First-principles data

Within DFT-PBEsol, FeMnSb (space group P-62m) is found to have a magnetic moment of 1.50 μB per atom.
Within rSCAN, Mg3Zn5Te8 (space group Pm) is found to have a computed band gap of 2.02 eV.
VHfO4 (space group Pmn2_1) was studied in SCAN, where its magnetic moment equals 0.17 μB per atom.
cubic perovskite CsHgF3 (space group Pm-3m) (+2.4% biaxial strain in the (001) plane) was studied in DFT-PBE, where its computed band gap equals 0.55 eV.
Within DFT (LDA), Ca2SbTaO6 (space group I4/m) is found to have an electron effective mass of 0.57 electron masses.
Within DFT (LDA), NiCr3Li4O8 (space group R-3m) (remark: not the ground state) is found to have a magnetic moment of 0.62 μB per atom.
Within WC, a sheet of Sn3PtS8 is found to have an electron affinity of 4.97 eV.
Within PBE+D3, ordered KCl0.75Br0.25 (space group R-3m) (+1% biaxial strain parallel to (0001)) is found to have a hole mass (harmonic mean over directions) of 2.436 m_e, an energy relative to the unstrained cell of 0.487 meV/atom and a mean in-plane stress, positive in tension of 0.234 GPa.
Within DFT-r2SCAN, MgZnO2 (space group R-3m) (remark: doubtful: it includes the strain energy of another functional's geometry) is found to have a formation energy of -2.29 eV per atom.
HgMnSe2 (space group Cm) was studied in r2SCAN+rVV10, where its largest spin moment on one atom equals 4.282 μB.
Within DFT (LDA), InAlO3 (space group R32) is found to have a lattice constant a of 5.152 Å, a lattice constant c of 13.48 Å, a density of 6.100 g/cm³ and a mean distance to the nearest neighbour of 1.957 Å.
Within DFT-PBE, Al6AsP2Sb3 (space group Cm) is found to have a lattice constant a of 7.219 Å, a lattice constant b of 12.51 Å, a lattice constant c of 7.247 Å, a density of 3.573 g/cm³, a mean distance to the nearest neighbour of 2.483 Å and a β of the conventional cell of 109.4 °.
IrCo3 (space group Pm-3m) was studied in PET-OMat-S (machine-learned potential) (remark: without LO-TO splitting), where its highest zone-center phonon equals 205 cm⁻¹.
ordered TaW0.5Mo0.5C2 (space group Amm2) (+1.5% biaxial strain parallel to (010)) was studied in DFT-r2SCAN, where its lattice constant a equals 3.016 Å, its lattice constant b equals 5.674 Å, its lattice constant c equals 10.47 Å, its density equals 12.78 g/cm³, its mean distance to the nearest neighbour equals 2.212 Å and its shortest distance from C to its first shell of neighbours equals 2.199 Å.
TaHf2S3Se3 (space group P3m1) (-2.4% biaxial strain parallel to (0001)) was studied in r2SCAN+rVV10, where its density of states within about 0.2 eV of the Fermi level equals 0.253 states/eV per atom.
Within DFT-PBE, CuCr2S4 (copper thiochromite) (space group P2/m) is found to have a density of states within about 0.2 eV of the Fermi level of 0.539 states/eV per atom, a spin polarisation near the Fermi level of 83.66 %, a largest spin moment on one atom of 2.534 μB and an energy relative to the I41/amd structure of 109.5 meV/atom.
In2S3 (space group R-3c) (+0.8% biaxial strain in the (0001) plane) was studied in DFT-PBE, where its energy relative to the unstrained cell equals 1.185 meV/atom and its mean in-plane stress, positive in tension equals 1.071 GPa.
Within PET-OMat-S (machine-learned potential), Sc2BiFeO6 (space group R3) (remark: without LO-TO splitting) is found to have a highest zone-center phonon of 616 cm⁻¹.
Pb3Sn3Si2 (space group P3m1) was studied in DFT-PBE, where its density equals 6.235 g/cm³, its mean distance to the nearest neighbour equals 2.759 Å, its lattice constant a equals 4.578 Å, its lattice constant c equals 15.17 Å and its mean distance from the Pb site to its 4 nearest neighbours equals 2.846 Å.
Within PET-OMat-S (machine-learned potential), Ba3ZrTi2O9 (space group Cmm2) (+1.6% biaxial strain in the (100) plane) is found to have a volume of 14.4 Å³ per atom.
In (space group Im-3m) was studied in r2SCAN+D3(BJ), where its volume equals 25.9 Å³ per atom. In the lab, In (I4/mmm) shows a volume of 26.14 Å³/atom (diffraction).
Within DFT (LDA), ordered In0.5Ga0.5Se (space group R3m) (remark: without LO-TO splitting) is found to have a highest zone-center phonon of 271 cm⁻¹.
HfCuSrO4 (space group I4mm) was studied in DFT-PBEsol, where its volume equals 12.1 Å³ per atom.
Within DFT-PBE, CrMn2Fe3Ge2 (space group R3m) is found to have a lattice constant a of 4.055 Å and a lattice constant c of 39.79 Å.
Ga2TeSe (space group P-6m2) (-3% biaxial strain in the (0001) plane) was studied in PBE+D3(BJ), where its lattice constant a equals 3.817 Å, its lattice constant c equals 16.55 Å, its density equals 5.503 g/cm³, its mean distance to the nearest neighbour equals 2.498 Å, its shortest distance from Se to its first shell of neighbours equals 2.494 Å and its longest distance from Se to its first shell of neighbours equals 2.494 Å.
A two-dimensional crystal of ordered W0.25Mo0.75O3 (uniaxially strained in-plane by +0.5%, normal to a shortest lattice vector) was studied in HSEsol (remark: doubtful), where its electron affinity equals 8.02 eV.
Co4AlGe (space group P-6m2) was studied in DFT-PBE, where its density of states within about 0.2 eV of the Fermi level equals 1.604 states/eV per atom, its spin polarisation near the Fermi level equals -63.30 % and its largest spin moment on one atom equals 1.058 μB.
ordered AlP0.75As0.25 (space group Pmm2) was studied in DFT (LDA), where its density equals 2.764 g/cm³, its mean distance to the nearest neighbour equals 2.367 Å, its lattice constant a equals 3.885 Å, its lattice constant b equals 7.769 Å, its lattice constant c equals 5.490 Å and its mean distance from the Al site to its 4 nearest neighbours equals 2.379 Å.
Within rev-vdW-DF2, MoVSe2Te2 (space group P3m1) is found to have a volume of 22.6 Å³ per atom.
In4PAsSb2 (space group R3m) was studied in SevenNet-0 (machine-learned potential), where its bulk modulus equals 39 GPa.
high quartz (silicon(IV) oxide) (+3% biaxial strain in (10-10), no Poisson relaxation) was studied in HSE06@PBE, where its computed smallest direct gap equals 7.194 eV. In the lab, unstrained SiO2 (P42/mnm) shows an optical gap of 8.75 eV (single crystal, 290 K, optical absorption threshold).
Within HSEsol, CuGaS2 (copper thiogallate) (space group Ama2) is found to have a computed band gap of 0.64 eV. Experimentally, CuGaS2 (chalcopyrite, I-42d) has a band gap of 2.38 eV (298 K).